DFT results

At the DFT-r2SCAN level, γ-WO3 shows a shortest distance between tungsten and a neighbouring atom of 1.773 Å.

At the GFN1-xTB (tight binding) level, Ga3PAs2 (Imm2, #44) shows a θD from elastic constants of 299.9 K.

According to rev-vdW-DF2, PbCl2-type SnCl2 has a computed lowest direct bandgap of 3.300 eV. As measured, it has a band gap of 3.9 eV.

At the DFT-PBEsol level, Ba3SeTe2 (P-6m2, #187) shows a computed lowest direct bandgap of 1.960 eV.

At the DFT-PBEsol level, WP (I41md, #109) shows a density ρ of 12.47 g/cc, an avg. NN distance rNN of 2.448 Å, a unit-cell parameter a of 3.211 Å, a c lattice constant of 11.10 Å and a mean distance between the tungsten site and the 6 closest atoms of 2.451 Å. In experiments on WP (MnP type, Pnma), the density is 12.06 g/cm³ (direct density measurement).

According to DFT-PBE, ordered In0.5Ga0.5Te (R-3m, #166) has a D(E) averaged from about 0.2 eV below to about 0.2 eV above EF of 0.451 states/eV per atom and an average Fermi velocity of 8.521 10⁵ m/s.

According to DFT (LDA), Pb2ZrGeN4 (Cm, #8) (-1% (100) biaxial strain) has a computed lowest direct bandgap of 2.177 eV.

According to DFT-PBE, PbSnO3 (Amm2, #38) (+1.5% (010) biaxial strain) has a V/N of 15 Å³ per atom. Experimentally, unstrained PbSnO3 (Fd-3m) has a volume of 15.39 Å³/atom (diffraction).

According to PET-MAD-S 1.6 (machine-learned potential), Co2AlBi (P21, #4) (uniaxial strain ∥ [010]: +1%) has a V/N of 15 Å³ per atom.

According to PET-OMat-S (machine-learned potential), CoNi3O4 (Cmmm, #65) (uniaxial strain ∥ [001]: +3%) has a V/N of 10 Å³ per atom.

At the SevenNet-l3i5 (machine-learned potential) level, SnGeSeTe (P4mm, #99) (uniaxial strain ∥ [100]: -1.5%) shows a total energy per atom referenced to zero strain of 0.416 meV atom⁻¹ and a uniaxial normal stress (compression negative) of -0.309 GPa.

According to HSE06@PBE, a two-dimensional structure of ordered HfSe0.75S1.25 (+2.4% in-plane biaxial strain) has a conduction band minimum below the vacuum level of 4.7 eV.

At the DFT-PBEsol level, AlNbO4 (Pnc2, #30) shows a lowest optical phonon frequency at Γ (imaginary shown as negative) of 144.4 cm⁻¹.

At the SevenNet-0 (machine-learned potential) level, Au2AgSn (Fm-3m) shows a lowest optical phonon frequency at Γ (imaginary shown as negative) of 53.97 cm⁻¹.

At the DFT-PBE level, a two-dimensional structure of ordered WS1.5Se0.5 shows a computed band-gap energy of 1.8 eV.

According to rev-vdW-DF2, Na3SbS4 (I-43m, #217) (uniaxial strain ∥ [111]: +1%) (remark: doubtful: the differences between the cells may be largely numerical noise or rounding) has a V/N of 23 Å³ per atom. In the lab, unstrained Na3SbS4 (P-421c) shows a volume of 23.39 Å³/atom (diffraction).